[r2SCAN+U] RhFeZn6O9 (P63/mmc): bulk modulus = 169 GPa
[r2SCAN+U] Ni3SiO5 (R-3): bulk modulus = 114 GPa
[r2SCAN meta-GGA] Nb2Fe2La2Ca3As2N6S (I4/mmm): bulk modulus = 98 GPa
[r2SCAN meta-GGA] Ba3Fe4Pd2As6 (I4/mmm): bulk modulus = 61 GPa
[r2SCAN+U] Be4CuO5 (P42/mmc): bulk modulus = 213 GPa
[r2SCAN+rVV10] CdTh5As2Se2 (R-3m): bulk modulus = 96 GPa
[r2SCAN meta-GGA] VNa7O6 (P213): bulk modulus = 51 GPa
[DFT (PBEsol)] Pd6Ni2B (Pmmm): bulk modulus = 201 GPa
[r2SCAN meta-GGA] GdScO3 (Pnma): bulk modulus = 177 GPa
[r2SCAN meta-GGA] Os3Zr3Si2B (P-62m): bulk modulus = 228 GPa
[r2SCAN meta-GGA] TiIn6Cu7O14 (R-3): bulk modulus = 141 GPa
[r2SCAN+U] CoNiO3 (R3): bulk modulus = 228 GPa
[r2SCAN meta-GGA] AlFeTi (Pnma): bulk modulus = 123 GPa
[r2SCAN meta-GGA] rock-salt MnO (Fm-3m): bulk modulus = 165 GPa [expt.: bulk modulus = 149 GPa (300 K, adiabatic)]
[r2SCAN meta-GGA] NiBe4O5 (Pmn21): bulk modulus = 212 GPa
[r2SCAN meta-GGA] Sn2AuCu5 (Pmm2): bulk modulus = 118 GPa
[r2SCAN meta-GGA] zinc-blende MgSe: bulk modulus = 50 GPa [expt.: MgSe (Fm-3m): bulk modulus = 62.8 GPa (powder, energy-dispersive X-ray diffraction under pressure)]
[r2SCAN meta-GGA] Sc2IrO6 (P-31m): bulk modulus = 211 GPa
[r2SCAN meta-GGA] Ca3AsP (Ibca): bulk modulus = 40 GPa
[r2SCAN+rVV10] ordered CrSeI0.5Br0.5 (P3m1): bulk modulus = 32 GPa
[r2SCAN meta-GGA] ZrTi2NbVN5 (R3m), no spin: bulk modulus = 292 GPa
[r2SCAN meta-GGA] CrInO3 (R3c): bulk modulus = 196 GPa
[r2SCAN+U] MnBeF6 (Cc): bulk modulus = 23 GPa
[r2SCAN meta-GGA] Li8GeO3N2 (I-4m2): bulk modulus = 102 GPa
[r2SCAN+U] W2Cr3O10 (P42nm): bulk modulus = 239 GPa
[r2SCAN+rVV10] Zn2CdTeSe2 (Cmc21): bulk modulus = 58 GPa
[r2SCAN meta-GGA] half-Heusler BiIrHf (F-43m): bulk modulus = 151 GPa
[r2SCAN+rVV10] BaSO4 (P4/nmm): bulk modulus = 66 GPa [expt.: BaSO4 (barite, Pnma): bulk modulus = 53 GPa]
[r2SCAN meta-GGA] Ni3Fe3LiSiP3 (P-6m2): bulk modulus = 140 GPa
[r2SCAN+rVV10] Ti3CoSe6S2 (C2/m): bulk modulus = 37 GPa
[r2SCAN meta-GGA] B31 NiSi: bulk modulus = 181 GPa [expt.: bulk modulus = 165 GPa (powder, 300 K, synchrotron X-ray diffraction in a diamond anvil cell)]
[r2SCAN+U] VAs2O4 (P42/mbc): bulk modulus = 70 GPa